{"formula": "Sc3SBr7", "sg": "P3m1", "xc": "G0W0 with the Bethe-Salpeter equation (from r²SCAN)", "calculated optical gap by G0W0 and the Bethe-Salpeter equation [eV]": 3.96, "energy of the lowest direct exciton by G0W0 and the Bethe-Salpeter equation [eV]": 3.98, "calculated binding energy of the exciton that the optical gap counts [eV]": 0.80}
{"formula": "Ba(NH2)2", "sg": "I41/amd", "xc": "G0W0 with the Bethe-Salpeter equation (from r²SCAN)", "calculated optical gap by G0W0 and the Bethe-Salpeter equation [eV]": 3.90, "energy of the lowest direct exciton by G0W0 and the Bethe-Salpeter equation [eV]": 3.98, "calculated binding energy of the exciton that the optical gap counts [eV]": 0.85}
{"formula": "LaH2Br", "sg": "R-3m", "xc": "G0W0 with the Bethe-Salpeter equation (from r²SCAN)", "remark": "estimated for the indirect exciton, with the direct one at 3.83 eV", "calculated optical gap by G0W0 and the Bethe-Salpeter equation [eV]": 3.71}
{"formula": "Ta6Ba3Si4O26", "sg": "P-62m", "xc": "G0W0 with the Bethe-Salpeter equation (from r²SCAN)", "calculated optical gap by G0W0 and the Bethe-Salpeter equation [eV]": 4.26, "energy of the lowest direct exciton by G0W0 and the Bethe-Salpeter equation [eV]": 4.26, "calculated binding energy of the exciton that the optical gap counts [eV]": 0.94}
{"formula": "LiNa2PO4", "sg": "Pc", "xc": "G0W0 with the Bethe-Salpeter equation (from r²SCAN)", "remark": "estimated for the indirect exciton, with the direct one at 7.28 eV", "calculated optical gap by G0W0 and the Bethe-Salpeter equation [eV]": 7.16}
{"formula": "SrZn2P2", "sg": "P-3m1", "xc": "G0W0 with the Wannier-Mott model (from r²SCAN)", "remark": "with the Wannier-Mott model standing in for that equation, estimated for the indirect exciton, with the direct one at 1.85 eV", "calculated optical gap by G0W0 and the Bethe-Salpeter equation [eV]": 1.65, "expt.": "optical gap 1.7 eV (an indirect gap, at an unstated temperature, from a diffuse-reflectance Tauc plot, on a powder)"}